First-principles data

Formula, Symmetry, Functional, Result, experiment
scheelite-type calcium molybdate, No. 88, DFT (PBEsol), computed VBM–CBM gap 3.37 eV, "band gap 3.87 eV (powder, optical band gap)"
Ga2IrCo2, No. 10, DFT-LDA, crystal density 12.51 g/cc; D(E_F) 0.64 per eV per atom, -
full-Heusler AlTaRu2, -, r2SCAN meta-GGA, crystal density 11.73 g/cc; cohesive energy E_c 6.87 eV/atom; D(E_F) 0.01 per eV per atom, -
Ni8V, No. 139, DFT (PBE), mean atomic volume 11.0 Å³/atom, -
Be7B2Se10, No. 5, r2SCAN meta-GGA, ΔH_f -0.70 eV/atom, -
LaMn3N, Pm-3m, r2SCAN meta-GGA, crystal density 6.91 g/cc; energy above the convex hull of competing phases 602 meV/atom; cohesive energy E_c 3.69 eV/atom; D(E_F) 0.21 per eV per atom, -
PbPdSr, No. 189, r2SCAN meta-GGA, net magnetization 0.00 μB/atom, -
SnCsO2F, No. 123, r2SCAN meta-GGA, mean atomic volume 15.3 Å³/atom, -